Calculated properties

formula  space group  case  observed  method  remark  result
GaB4P4Sb  I-4  Si substituting for P, 1 in 16  -  r2SCAN+SOC  doubtful: it includes the strain energy of another functional's geometry  substitutional energy 1.64 eV
orthorhombic Pb₄CdS₅  No. 71  (100) facet, t_film = 8.2 Å  -  HSE06 hybrid DFT  doubtful: the cells may differ in a second way, such as a distortion that only some of them made, so their differences needn't come from the stated change  calculated band gap Eg 2.05 eV
RuPdO₄  -  film with its surfaces parallel to the (010) planes, ~10 Å thick ({110} of the parent tetragonal lattice)  -  DFT (PBEsol)  -  a-axis lattice constant 3.138 angstrom; lattice parameter b 6.326 angstrom; average distance from each atom to its closest neighbor 1.944 angstrom; vertical height h between the lowest and highest atoms 8.723 angstrom
CoPt2Al  P4/mmm  Cd substituting for Al, 1 in 8  -  DFT (PBEsol)  -  near-Fermi-level density of states (DOS, window half-width ≈ 0.4 eV) 1.065 states/eV per atom; spin polarization P close to the Fermi level -59.43 %; total magnetization of the cell 14.81 μB; largest atomic spin magnetic moment 1.612 μB
monoclinic InGa₃Al₂As₆  No. 6  neutral Ga vacancy (site 2 of 3), 48 atoms per supercell, pure elements as reference  -  DFT-LDA  doubtful: it includes the strain energy of another functional's geometry  defect formation enthalpy ΔHf 3.55 eV
orthorhombic Hf₂TiGeO₈  No. 47  Zr replacing Ti, 1 of 4 replaced  -  AM05  doubtful: it includes the strain energy of another functional's geometry  substitutional energy -0.94 eV
Ga4SeS3Te2  Cm  -  -  PET-MAD-S 1.6 (machine-learned potential)  -  E_f -0.70 eV atom⁻¹
rhombohedral Nb₇Rh₆  No. 166  (10-11) facet, t_film = 13.3 Å  -  HSE06 hybrid DFT  -  near-Fermi-level density of states (DOS, window half-width ≈ 0.2 eV) 0.822 states/eV per atom
inverse Heusler Mn₂CoGa  No. 216  -  saturation moment per atom = 0.5125 μB (polycrystal, 5 K, SQUID VSM magnetisation)  HISS  doubtful: the run may have ended in a false, metastable or unconverged electronic or spin state  magnetization M 2.05 μ_B/atom
Pt  Fm-3m  -  bulk modulus = 276 GPa (fcc, 298 K, annealed)  MACE-MPA-0 (machine-learned potential)  -  compression modulus 250 GPa
tetragonal IrCo₂Ni  No. 119  neutral Ir vacancy, 32 atoms per supercell, pure elements as reference  -  r2SCAN+rVV10  doubtful: it includes the strain energy of another functional's geometry  defect formation enthalpy ΔHf 2.24 eV
rhombohedral LiCrSe₂  No. 166  (11-20) facet, t_film = 14.6 Å  -  r2SCAN meta-GGA  -  largest atomic spin magnetic moment 3.106 μB
hexagonal SbSeCl  No. 186  free-standing 2D crystal, 3 monolayers  -  rVV10  doubtful  ionisation energy 6.91 eV
Ca2SnTe3  P-3m1  -  -  MS1  -  harmonic mean of the directional hole effective masses 0.361 m0
SrSeO4  P21/c  (001) surface, 10.4 Å film  -  HSE06 hybrid DFT  -  surface energy γ 0.34 J m⁻²
TiCu2Al  Fm-3m  Nb substituting for Ti, 1 in 8  -  HSE06 hybrid DFT  -  substitutional energy 0.86 eV